Calculated properties

Q: What does DFT-PBEsol give for rhombohedral ordered AlP0.6As0.4 [R3m, rhombohedral]?
A: The computed band gap is 1.15 eV.

Task: estimate the DFT (r2SCAN) result for orthorhombic Li2PNO2 [Cmc2_1, orthorhombic] (remark: without LO-TO splitting).
Answer: highest zone-center phonon 1109 cm⁻¹

Q: What does DFT-PBE give for monoclinic MgGa2S2Se2 [C2, monoclinic] (+1.5% biaxial strain in the (001) plane)?
A: The hole mass (harmonic mean over directions) is 0.523 m_e, the energy relative to the unstrained cell is 2.633 meV/atom and the mean in-plane stress, positive in tension is 1.075 GPa.

Q: What does MACE-MPA-0 (machine-learned potential) give for rhombohedral ordered MgSn0.5Si0.25Ge0.25O3 [R3, rhombohedral]?
A: The lowest optical phonon at the zone centre (negative if imaginary) is 135.1 cm⁻¹.

Q: What does DFT-PBE give for orthorhombic TaWSi4 [Cmmm, orthorhombic]?
A: The density of states within about 0.2 eV of the Fermi level is 0.235 states/eV per atom.

Q: What does DFT-PBEsol give for cubic AgCu2In [F-43m, cubic] (at 6 GPa)?
A: The density of states within about 0.2 eV of the Fermi level is 0.258 states/eV per atom and the mean Fermi velocity is 13.04 10⁵ m/s.

Task: estimate the hybrid DFT (HSE06) result for chalcopyrite CuInSe2 [I-42d] (-1.5% biaxial strain in the (001) plane).
Answer: computed smallest direct gap 0.707 eV
Measurements on unstrained CuInSe2 (chalcopyrite, I-42d) find a band gap of 1.0 eV (direct).

Q: What does DFT-PBE give for In3AlAs4 [Cc]?
A: The density is 4.982 g/cm³, the mean distance to the nearest neighbour is 2.577 Å, the lattice constant a is 14.87 Å, the lattice constant b is 8.588 Å, the lattice constant c is 7.427 Å and the β of the conventional cell is 109.4 °.

Task: estimate the DFT-PBEsol result for orthorhombic ordered SrHf0.5Ti0.5O3 [Amm2, orthorhombic].
Answer: electron effective mass 2.24 electron masses

Task: estimate the PBE+D3 result for In2SeS [P-3m1] (remark: without LO-TO splitting).
Answer: highest zone-center phonon 271 cm⁻¹

Q: What does DFT-PBE give for orthorhombic Pd5In3 [Pbam, orthorhombic]?
A: The formation energy is -0.51 eV per atom.

Task: estimate the DFT (r2SCAN) result for tetragonal Ag3Sn [I4/mmm, tetragonal].
Answer: volume 18.9 Å³ per atom
Experiment gives Ag3Sn (Pmmn) a volume of 18.49 Å³/atom (diffraction).

Task: estimate the SCAN result for a sheet of Mo2S3Se.
Answer: electron effective mass 0.44 electron masses

Task: estimate the PBE+rVV10L result for tetragonal CdInTeSe [P4/mmm, tetragonal] (+3% uniaxial strain along [110]).
Answer: density of states within about 0.2 eV of the Fermi level 0.228 states/eV per atom and mean Fermi velocity 11.21 10⁵ m/s

Q: What does DFT-PBEsol give for monoclinic FeCo2Ni [P2/m, monoclinic]?
A: The magnetic moment is 1.59 μB per atom.

Task: estimate the DFT (r2SCAN) result for Hf2TiCN2 [Imm2].
Answer: formation energy -1.74 eV per atom

Q: What does PET-OMat-S (machine-learned potential) give for Zr2VCN2 [P-3m1]?
A: The shear modulus (Hill average) is 142.6 GPa, the Young's modulus (Hill average) is 353.4 GPa, the elastic constant C11 is 390.8 GPa, the elastic constant C12 is 138.1 GPa, the elastic constant C13 is 138.2 GPa and the elastic constant C33 is 419.5 GPa.

Q: What does DFT (r2SCAN) give for orthorhombic TiVSi2 [Pmm2, orthorhombic] (+1.2% biaxial strain in the (010) plane)?
A: The volume is 13.8 Å³ per atom.

Q: What does BLYP give for MgGeO3 [R32] (at 4 GPa)?
A: The computed smallest direct gap is 3.093 eV.
In experiments on MgGeO3 (Pbca) at ambient pressure, the optical gap is 5.68 eV (polycrystal, 295 K, diffuse reflectance).

Task: estimate the DFT (r2SCAN) result for trigonal ordered Ta0.25Nb0.75Co2 [P3m1, trigonal] (spins ferromagnetic).
Answer: density of states within about 0.4 eV of the Fermi level 1.317 states/eV per atom, spin polarisation near the Fermi level -12.32 % and largest spin moment on one atom 1.465 μB

Task: estimate the optB88-vdW result for monoclinic Hf3CN2 [C2/m, monoclinic].
Answer: volume 11.8 Å³ per atom

Task: estimate the DFT-PBE result for hexagonal Li9Sn4 [P6_3/mmc, hexagonal] (+0.8% biaxial strain in the (0001) plane).
Answer: density of states within about 0.4 eV of the Fermi level 0.237 states/eV per atom, energy relative to the unstrained cell 0.447 meV/atom and mean in-plane stress, positive in tension 0.649 GPa

Q: What does DFT-PBE give for orthorhombic ordered Hf1.5Zr0.5N [Amm2, orthorhombic] (-2% biaxial strain in the (001) plane) (remark: doubtful)?
A: The energy relative to the unstrained cell is 17.47 meV/atom.

Task: estimate the MACE-MPA-0 (machine-learned potential) result for tetragonal ordered Mo0.5W0.5B [I4_1md, tetragonal].
Answer: formation energy -0.47 eV per atom